Within HSE06, ZnPt2In (Pmm2) (-0.5% biaxial strain in the (010) plane) is found to have a volume of 16.0 Å³/atom. Within r2SCAN, Lu2ZnTiO6 (R-3) is found to have a volume of 11.6 Å³/atom. LiPtF6 (R-3) was studied in PBEsol, where its volume equals 12.6 Å³/atom. Within SevenNet-l3i5 (machine-learned potential), La2N (P-3m1) (remark: doubtful: it relaxed to a cell whose proportions differ from the given one's by over 8%) is found to have a volume of 25.6 Å³/atom. Within GAM, LiClF2 (P6_3/mmc) is found to have a volume of 14.2 Å³/atom. Within r2SCAN, Cu2InGaSe4 (I-4) is found to have a volume of 23.2 Å³/atom. Within WC, CdPtH6 (R-3) is found to have a volume of 8.8 Å³/atom. Within LDA, AuCu3 (Pmm2) is found to have a volume of 12.6 Å³/atom. In experiments on AuCu3 (Pm-3m), the volume is 13.08 Å³/atom (diffraction). BaY3 (P4/mmm) was studied in BEEF-vdW, where its volume equals 37.3 Å³/atom. SrCa2Se3 (P-3m1) was studied in PBEsol, where its volume equals 26.8 Å³/atom. Hf2GeN (P63/mmc) was studied in PET-OMat-S (machine-learned potential), where its volume equals 15.4 Å³/atom. HfZrTiSe5S (Cm) was studied in rVV10, where its volume equals 24.5 Å³/atom. Ba2Ga2TaNbO10 (P-1) was studied in r2SCAN, where its volume equals 14.3 Å³/atom. In2AlP2As (I-4m2) (+0.8% biaxial strain in the (001) plane) was studied in GFN1-xTB (tight binding), where its volume equals 24.9 Å³/atom. Within HSE06, CoSi (Pnma) is found to have a volume of 11.1 Å³/atom. Within PET-OMat-S+D3(BJ) (machine-learned potential), 1T-HfSe2 (P-3m1) is found to have a volume of 24.3 Å³/atom. Within MACE-MPA-0+D3(BJ) (machine-learned potential), CsRbThPbS4 (P2/m) is found to have a volume of 30.7 Å³/atom. Within r2SCAN, MoIrPt8 (P4/m) is found to have a volume of 15.1 Å³/atom. wurtzite-derived Mg2SbN3 was studied in PBEsol, where its volume equals 13.5 Å³/atom. Within optPBE-vdW, NaSc2BiO6 (R3) (at 16 GPa) is found to have a volume of 11.8 Å³/atom. InGaTe (P3m1) (+2% uniaxial strain along [0001]) was studied in HSE06, where its volume equals 28.4 Å³/atom. Within TM, Ga4AlN5 (I-4m2) (at 4 GPa) is found to have a volume of 11.0 Å³/atom. SnGe3Se4 (Cm) was studied in rVV10, where its volume equals 30.2 Å³/atom. Si4C3Ge (P-43m) (+1% biaxial strain in the (001) plane) was studied in LDA, where its volume equals 12.6 Å³/atom.